DFT results

Q: What does optB88-vdW give for SnSiO4 (C2)?
A: The ΔE$_{f}$ is -2.01 eV atom⁻¹.

Q: What does PBE give for Co$_{7}$Hf$_{4}$Ge$_{6}$ (Im-3m) ((110) plane strained biaxially by -0.75%)?
A: The volume per atom is 14.0 Å3/atom.

Task: estimate the PET-OMat-S (machine-learned potential) result for lithium manganese arsenate (I-4) (under uniaxial strain of -0.8% in the [001] direction).
Answer: volume per atom 14.2 Å3/atom

Task: estimate the GFN1-xTB (tight binding) result for MoWS$_{2}$Se$_{2}$ (P-6m2) ((0001) plane strained biaxially by +3.6%).
Answer: lowest ω$_{opt}$(Γ) (< 0 if imaginary) 20.77 cm⁻¹

Task: estimate the SCAN result for CaCu5-type Co$_{5}$Gd.
Answer: electronic density of states near the Fermi level (within about 0.2 eV) 1.158 states/eV per atom, spin polarization near the Fermi level -77.15 % and largest atomic spin magnetic moment 6.717 μB

Q: What does LDA give for YIn4N5 (I4/m) (-1.5% biaxial strain in the (001) plane)?
A: The electron effective mass is 0.12 m₀.

Q: What does PBE give for Sn$_{6}$GeC$_{9}$ (R3m)?
A: The volume per atom is 15.3 Å3/atom.

Task: estimate the rev-vdW-DF2 result for Mn2SeTe (P-6m2) (remark: doubtful: it includes the strain energy of another functional's geometry).
Answer: ΔE$_{f}$ -0.20 eV atom⁻¹

Task: estimate the PBE+D3(BJ) result for MoW$_{3}$Se$_{4}$Te$_{4}$ (Pmm2).
Answer: volume per atom 22.1 Å3/atom

Q: What does PBEsol give for AlGaN$_{2}$ (R3m)?
A: The volume per atom is 10.9 Å3/atom.

Task: estimate the r²SCAN result for PdPtGeSi (P2$_{1}$/m).
Answer: volume per atom 15.7 Å3/atom

Task: estimate the PBE result for CoFeB$_{2}$ (P2$_{1}$/m) (under uniaxial strain of +3% in the [100] direction).
Answer: electronic density of states near the Fermi level (within about 0.2 eV) 0.631 states/eV per atom, spin polarization near the Fermi level -67.03 %, largest atomic spin magnetic moment 1.124 μB, strain-induced change in total energy 6.368 meV atom⁻¹ and uniaxial stress (tension positive) 8.538 GPa

Q: What does PBEsol give for face-centered cubic palladium?
A: The volume per atom is 14.6 Å3/atom.
As measured, it has a volume of 14.75 Å³/atom (diffraction).

Task: estimate the MS2 result for TaNb2AsO10 (Pm) (remark: doubtful).
Answer: harmonic average of the effective mass of holes over crystal directions 8.427 m₀

Q: What does PBE give for Ti$_{2}$CN (C2/m) (R-3m ordered phase)?
A: The electronic density of states near the Fermi level (within about 0.4 eV) is 0.313 states/eV per atom.

Task: estimate the GW (G0W0 from PBE) result for BN (P-6m2) (+3% biaxial strain in the (0001) plane, other dimensions held).
Answer: calculated minimum direct energy gap 5.772 eV
As measured, BN (hexagonal (h-BN), P63/mmc) has a smallest direct gap of 6.45 eV (film, doped, 300 K, photocurrent excitation spectroscopy).

Task: estimate the PBE+D3 result for Zn$_{5}$Pb$_{2}$STe$_{6}$ (R3m) (remark: doubtful: the gap is so narrow that the bands may be crossed or inverted).
Answer: calculated minimum direct energy gap 0.168 eV

Q: What does PBEsol give for h-scandium nitride (P6$_{3}$/mmc) (under uniaxial strain of -3% in the [0001] direction)?
A: The lowest ω$_{opt}$(Γ) (< 0 if imaginary) is 288.7 cm⁻¹.

Q: What does PBEsol give for half-Heusler BiCoZr (under uniaxial strain of +1.5% in the [110] direction)?
A: The static k value is 29.5.

Task: estimate the PET-MAD-S 1.6+D3(BJ) (machine-learned potential) result for cesium hexafluorogermanate (Fm-3m).
Answer: volume per atom 19.7 Å3/atom
Measurements on it find a volume of 20.18 Å³/atom (diffraction).

Q: What does PBEsol give for InAl$_{3}$Cd$_{2}$Se$_{8}$ (C2)?
A: The harmonic average of the effective mass of holes over crystal directions is 0.371 m₀.

Q: What does PBE give for Bi$_{2}$Sn$_{2}$Ni$_{3}$ (Cm)?
A: The electronic density of states near the Fermi level (within about 0.2 eV) is 0.448 states/eV per atom.

Q: What does PET-OMat-S (machine-learned potential) give for Zr$_{2}$Hf$_{2}$C$_{3}$N (R-3m)?
A: The G$_{H}$ is 166.3 GPa, the VRH-averaged elastic modulus E is 402.0 GPa, the elastic stiffness constant C$_{11}$ is 450.9 GPa, the elastic stiffness constant C$_{12}$ is 118.8 GPa, the elastic stiffness constant C$_{13}$ is 122.9 GPa and the elastic stiffness constant C$_{33}$ is 439.5 GPa.

Q: What does HSE06@PBE give for Ga6AlP2As5 (Cm) (+1% uniaxial strain along [100]) (remark: doubtful: the k-mesh, or the interpolation on it, may be too coarse)?
A: The calculated minimum direct energy gap is 1.425 eV.

Q: What does r²SCAN give for GaInY$_{2}$Se$_{6}$ (P-3m1)?
A: The ΔE$_{f}$ is -1.06 eV atom⁻¹.

Task: estimate the PET-OMat-S (machine-learned potential) result for Al$_{3}$HgNi$_{12}$ (P4/mmm).
Answer: lowest ω$_{opt}$(Γ) (< 0 if imaginary) 69.26 cm⁻¹

Q: What does PBE give for VTaO$_{5}$ (Pm) (keeping the TaNbO$_{5}$ lattice)?
A: The calculated minimum direct energy gap is 1.036 eV.

Task: estimate the WC result for AlCuNiRu (P4mm) (under uniaxial strain of -2% in the [001] direction).
Answer: calculated band gap 0.00 eV

Q: What does PBEsol give for MnPt$_{2}$Fe (P4/mmm) (remark: not the ground state)?
A: The volume per atom is 13.6 Å3/atom.

Q: What does PBE give for Al$_{2}$YN$_{3}$ (P3m1) (remark: without LO-TO splitting)?
A: The top zone-centre optical mode is 758 cm⁻¹.

Q: What does GFN1-xTB (tight binding) give for CSi$_{3}$ (Cmcm)?
A: The Debye temperature derived from elastic moduli is 692.0 K.

Q: What does LDA give for PbSnCs$_{2}$I$_{6}$ (P4/mmm)?
A: The calculated minimum direct energy gap is 0.592 eV.
Measurements on PbSnCs2I6 (alloy, Pnma) find a band gap of 1.35 eV (film, optical absorption onset).